crystal, symmetry, system, method, remark, result, experiment
CuFeSeTe, "Pmm2, #25", -0.8% biaxial strain parallel to (001), DFT-LDA, -, largest on-site spin moment 2.815 μ_B, -
Ge3Mo4Sn, "R3m, #160", -, DFT (PBE), -, heat of formation 0.34 eV atom⁻¹, -
L12-ordered Fe3Pt, -, -, MS2, -, total magnetic moment per atom 2.18 Bohr magnetons per atom, "saturation moment per atom = 2.24 μB (Cu3Au type, 0 K, ordered state)"
Co2GeNi2Si3, "Pm, #6", "+2% uniaxial deformation along [001], cell otherwise fixed", DFT (PBEsol), -, theoretical E_gap 0.00 eV, -
Sb4Se3Te3, -, "ultrathin sheet, under an in-plane biaxial strain of +1.5%", DFT (PBEsol), doubtful, valence band maximum below the vacuum level 4.98 eV, -
strontium hafnate, "Imma, #74", -, LAK, -, average electron effective mass 0.59 m_e, -
cesium bismuth molybdate, "P-3m1, #164", cell parameters taken from CsInMo2O8, DFT (PBEsol), doubtful, orientationally averaged effective hole mass (harmonic average) 1.669 m_e, -
K5AgSe3, P-62m, -, DFT (PBEsol), doubtful, "wavenumber of the lowest-lying optical phonon at the Brillouin zone centre (negative if imaginary) 25.32 1/cm; orientationally averaged electronic relative permittivity ε_r,∞ 4.337; long-wavelength refractive index n_∞ averaged over polarisation directions 2.083", -
low cristobalite (silica), -, +2% biaxial strain parallel to (100), DFT (PBEsol), -, "orientationally averaged electronic relative permittivity ε_r,∞ 2.202; wavenumber of the lowest-lying optical phonon at the Brillouin zone centre (negative if imaginary) 19.69 1/cm", unstrained SiO2 (P41212): electronic permittivity = 2.2 (along c)
Bi8SSe3, "P3m1, #156", uniaxially strained by +2.4% along [0001], DFT (PBE), -, volume 31.7 A^3/atom, -
RuNiGe4, R-3m, +1% biaxial strain in the (10-10) plane, DFT (r2SCAN), -, average DOS within approximately ±0.2 eV of the Fermi level 0.445 states/eV per atom; elastic strain energy 1.198 meV atom⁻¹; mean in-plane stress σ_∥ (positive = tensile) 1.391 GPa, -
CuGaSSe, "Aem2, #39", -, PBE+D3(BJ), doubtful: it includes the strain energy of another functional's geometry, heat of formation -0.50 eV atom⁻¹, -
wurtzite zinc oxide, "P63mc, #186", uniaxially strained by +0.5% along [11-20], PET-MAD-S 1.6 (machine-learned potential), -, volume 11.8 A^3/atom, "unstrained ZnO (P63mc): volume = 11.90 Å³/atom (293 K, diffraction)"
As3IZn2, "C2/c, #15", uniaxially strained by -0.75% along [010], PET-OMat-S (machine-learned potential), -, volume 24.3 A^3/atom, -
Au3Mn3O8, "R32, #155", -, DFT (PBEsol), -, volume 12.3 A^3/atom, -
CdS2Sn, "P4mm, #99", cell parameters taken from SnZnS2, DFT-LDA, doubtful, average DOS within approximately ±0.2 eV of the Fermi level 0.201 states/eV per atom, -
Zn2SSe, P3m1, +1% biaxial strain in the (0001) plane, PW91, -, average electron effective mass 0.13 m_e, -
GeSi, "P63/mmc, #194", -, DFT (r2SCAN), -, volume 17.8 A^3/atom, -
CdPb3S4, "Pmmm, #47", -1% biaxial strain parallel to (001), DFT (r2SCAN), -, a-axis lattice constant 4.070 angstrom; b lattice parameter 5.830 angstrom; c-axis lattice parameter 8.355 angstrom; mass per unit volume 7.223 g cm⁻³; average nearest-neighbor distance ⟨d_NN⟩ 2.851 angstrom; minimum distance from Cd to its nearest neighbors 2.779 angstrom, -
Ca2O6SiTi, "P4/mmm, #123", uniaxially strained by -0.75% along [001], MACE-MPA-0 (machine-learned potential), -, elastic strain energy 0.487 meV atom⁻¹; axial stress under uniaxial loading (tensile positive) -2.016 GPa, -
MgNi2Sn, Fm-3m, -, DFT (PBE), -, heat of formation -0.28 eV atom⁻¹, -
elpasolite CLLC, -, -, DFT (r2SCAN), -, volume 30.9 A^3/atom, -
FeNiPbZn, "P4mm, #99", -, DFT (PBEsol), -, volume 15.1 A^3/atom, -
ZrTi2FeNi2, P21/m, -1% biaxial strain in the (001) plane, PET-OMAD-S (machine-learned potential), -, elastic strain energy 1.964 meV atom⁻¹; mean in-plane stress σ_∥ (positive = tensile) -2.229 GPa, -